According to r²SCAN, Ba₃MgPt₂O₉ (P6₃/mmc, #194) (at a temperature of 600 K) (remark: metallic, and in good metals electrons carry most of the heat; the lattice part leaves out scattering by electrons, so may be too high) has a lattice thermal conductivity κL in the a direction of 1.6 W/(m K), a κL along b of 1.6 W/(m K) and a lattice thermal conductivity κl in the c direction of 1.7 W/(m K). According to r²SCAN, BaEu2PdO5 (P4/mbm) (at 300 K) has a lattice heat conductivity of 2.2 W/(m K), an isotopically pure lattice thermal conductivity of 2.2 W/(m K), a lattice thermal conductivity at a grain size of 100 nm of 1.9 W/(m K), a thermal diffusivity α (lattice only) of 0.90 mm²/s, a volumetric heat capacity at constant volume of 2.46 MJ/(m³ K) and an anharmonic phonon linewidth as a percentage of phonon frequency (weighted by heat capacity) of 3.6. At the r²SCAN level, half-Heusler LuNiSb (F-43m) (at 600 K) shows a lattice heat conductivity of 5.3 W/(m K), an isotopically pure lattice thermal conductivity of 5.4 W/(m K), a lattice thermal conductivity at a grain size of 100 nm of 3.8 W/(m K), a thermal diffusivity α (lattice only) of 2.6 mm²/s, a volumetric heat capacity at constant volume of 2.04 MJ/(m³ K) and an anharmonic phonon linewidth as a percentage of phonon frequency (weighted by heat capacity) of 1.9. At the r²SCAN+rVV10 level, KGdTe₄ (P4/nbm, #125) (at a temperature of 600 K) shows a lattice heat conductivity of 0.78 W/(m K), an isotopically pure lattice thermal conductivity of 0.78 W/(m K), a lattice thermal conductivity at a grain size of 100 nm of 0.66 W/(m K), a thermal diffusivity α (lattice only) of 0.64 mm²/s, a volumetric heat capacity at constant volume of 1.22 MJ/(m³ K) and an anharmonic phonon linewidth as a percentage of phonon frequency (weighted by heat capacity) of 5.3. According to r²SCAN, HfPN₃ (C2/c, #15) (at a temperature of 300 K) has a lattice thermal conductivity κL in the a direction of 7.7 W/(m K), a κL along b of 6.7 W/(m K) and a lattice thermal conductivity κl in the c direction of 11 W/(m K). At the r²SCAN level, Zn2Sn2AsP3 (C2) (at 300 K) shows a lattice heat conductivity of 26 W/(m K), an isotopically pure lattice thermal conductivity of 27 W/(m K), a lattice thermal conductivity at a grain size of 100 nm of 7.5 W/(m K), a thermal diffusivity α (lattice only) of 16 mm²/s, a volumetric heat capacity at constant volume of 1.62 MJ/(m³ K) and an anharmonic phonon linewidth as a percentage of phonon frequency (weighted by heat capacity) of 0.63. As measured, ZnSnP1.5As0.5 (alloy, I-42d) has a thermal conductivity of 2.2 W/(m K) (300 K, flash thermal diffusivity). According to r²SCAN+rVV10, AlPSe3S (P1) (at 300 K) has a lattice thermal conductivity κL in the a direction of 4.1 W/(m K), a κL along b of 4.0 W/(m K) and a lattice thermal conductivity κl in the c direction of 4.7 W/(m K). According to r²SCAN+rVV10, SnP₂Se₆ (R3, #146) (at a temperature of 300 K) has a lattice heat conductivity of 2.2 W/(m K), an isotopically pure lattice thermal conductivity of 2.2 W/(m K), a lattice thermal conductivity at a grain size of 100 nm of 1.4 W/(m K), a thermal diffusivity α (lattice only) of 1.5 mm²/s, a volumetric heat capacity at constant volume of 1.45 MJ/(m³ K) and an anharmonic phonon linewidth as a percentage of phonon frequency (weighted by heat capacity) of 1.5. At the r²SCAN level, Dy2OS2 (Pnma) (at 300 K) shows a lattice heat conductivity of 4.5 W/(m K), an isotopically pure lattice thermal conductivity of 4.5 W/(m K), a lattice thermal conductivity at a grain size of 100 nm of 2.8 W/(m K), a thermal diffusivity α (lattice only) of 2.4 mm²/s, a volumetric heat capacity at constant volume of 1.85 MJ/(m³ K) and an anharmonic phonon linewidth as a percentage of phonon frequency (weighted by heat capacity) of 1.5. According to r²SCAN+U, Ta2VO6 (C2/m) (at 600 K) has a lattice thermal conductivity κL in the a direction of 2.8 W/(m K), a κL along b of 3.5 W/(m K) and a lattice thermal conductivity κl in the c direction of 2.2 W/(m K). At the r²SCAN+rVV10 level, CrSbSe₃ (chromium antimony triselenide) (Pnma, #62) (at a temperature of 300 K) shows a lattice thermal conductivity κL in the a direction of 1.4 W/(m K), a κL along b of 4.6 W/(m K) and a lattice thermal conductivity κl in the c direction of 0.96 W/(m K). At the r²SCAN level, SrAl2Sb2O7 (R32) (at 600 K) shows a lattice heat conductivity of 2.0 W/(m K), an isotopically pure lattice thermal conductivity of 2.0 W/(m K), a lattice thermal conductivity at a grain size of 100 nm of 1.7 W/(m K), a thermal diffusivity α (lattice only) of 0.87 mm²/s, a volumetric heat capacity at constant volume of 2.34 MJ/(m³ K) and an anharmonic phonon linewidth as a percentage of phonon frequency (weighted by heat capacity) of 3.9.